tetragonal NaNbO₃ (space group P4/mbm); GGA-PBE; ΔE relative to R3c: 14.33 meV atom⁻¹
tetragonal Ru2Si3 (space group P-4c2), +1.5% biaxial strain in the (001) plane; SevenNet-l3i5 (machine-learned potential); V/N: 14.2 Å³/atom; vs expt.: unstrained Ru2Si3 (P-4c2): volume 13.47 Å³/atom (diffraction)
CrSi₂ (space group P6₄22), +1.2% uniaxial strain parallel to [0001]; GGA-PBEsol; hole effective mass (harmonic mean over directions): 1.070 m_e; energy relative to the unstrained structure: 1.910 meV atom⁻¹; uniaxial stress (tension positive): 4.449 GPa; vs expt.: unstrained CrSi2 (C40, P6222): hole mass 5 m_e (density-of-states, approximate)
Pb₂HgSn₂Te₅ (space group P4mm), +2% (001) biaxial strain, out-of-plane dimension fixed; r²SCAN (remark: doubtful: the k-mesh, or the interpolation on it, may be too coarse); electronic density of states near the Fermi level (within about 0.2 eV): 0.308 states/eV per atom; energy relative to the unstrained structure: 8.360 meV atom⁻¹; average in-plane stress (tensile positive): 2.007 GPa